Crystal	Space group	System	Method	Remark	Result	lab value
CoCu	Cmmm, orthorhombic	at 10 GPa	PBEsol	-	density of states within about 0.2 eV of the Fermi energy 1.003 states/eV per atom; average Fermi velocity 3.171 10⁵ m/s; spin polarization ratio near the Fermi energy -65.82 %; maximum site-projected spin moment 1.549 Bohr magnetons	-
disodium acetylide	I4₁/acd, tetragonal	+0.75% biaxial strain in the (001) plane	PET-OMAD-S (machine-learned potential)	-	atomic volume 17.9 Å^3/atom	unstrained NaC (I41/acd): volume 18.01 Å³/atom (diffraction)
H₄CoO₂BrCl	Cm, monoclinic	-	PBE+U	doubtful	m_h* (harmonic average over directions) 1.255 m0	-
ZrRe2O8	P-3m1	-	PBE+D3(BJ)	doubtful	ΔE_f -1.92 eV/atom	-
Cs2SnBrClI4	I4mm	+3% biaxial strain in the (001) plane, other dimensions held	r2SCAN	doubtful	m_h* (harmonic average over directions) 0.983 m0	-
Ba2ZrNbO6	P4/mmm	-1.6% biaxial strain in the (100) plane	PBEsol	-	unit-cell parameter c 8.134 Å; mass density 6.701 g cm⁻³; nearest-neighbor distance averaged over all atoms 2.194 Å; shortest Zr–neighbor distance in the first coordination shell 2.029 Å; maximum first-shell bond length around zirconium 2.082 Å; out-of-plane strain ε_⊥ for the (100) orientation 0.961 %	-
Na₅LiS₆	Amm2, orthorhombic	+2.4% biaxial strain in the (010) plane	WC	-	computed smallest valence-to-conduction band gap at the same k-point 1.376 eV	-
GaAlP2	P-4m2	+1% biaxial strain in the (001) plane	MACE-MPA-0 (machine-learned potential)	-	minimum optical phonon frequency ω_min at the Γ point (imaginary modes negative) 88.04 cm-1	-
A-type lutetium(III) oxide	P3̄m1, trigonal	-	GW (G0W0 from PBE)	doubtful	computed E_g 4.17 eV	Lu2O3 (Ia-3): band gap 5.5 eV (optical edge)
HfNb₃Al₂C₂	P3m1, trigonal	-	PBE	-	atomic volume 15.1 Å^3/atom	-
zinc-blende Si₀.₅Ge₀.₅	-	-	PBEsol	-	polycrystalline longitudinal sound velocity 6.331 km/s; shear sound speed (polycrystalline) 3.822 km/s; Debye temperature derived from elastic moduli 454.3 K	-
CaZn₂	P6/mmm, hexagonal	-2% biaxial strain in the (0001) plane	r2SCAN	-	out-of-plane strain ε_⊥ for the (0001) orientation 3.436 %	-
GeBiSb₃Te₇	P3m1, trigonal	-	PBE0@PBE	doubtful: the step to a band edge, which was taken from another method's bands, may not hold here	computed smallest valence-to-conduction band gap at the same k-point 0.771 eV	-
Ge2Bi4Se3Te5	R3m	-	LDA	-	atomic volume 29.4 Å^3/atom	-
ordered Hf₀.₅Zr₀.₅O₂	P4/mmm, tetragonal	-	PBEsol	-	minimum optical phonon frequency ω_min at the Γ point (imaginary modes negative) -208.2 cm-1; direction-averaged optical dielectric constant 5.583; orientationally averaged refractive index in the long-wavelength limit 2.363; double refraction (n_e − n_o) 0.002	-
Pb₃HfZr₂O₉	P3m1, trigonal	-1.5% biaxial strain in the (0001) plane	PBEsol	-	atomic volume 14.2 Å^3/atom	-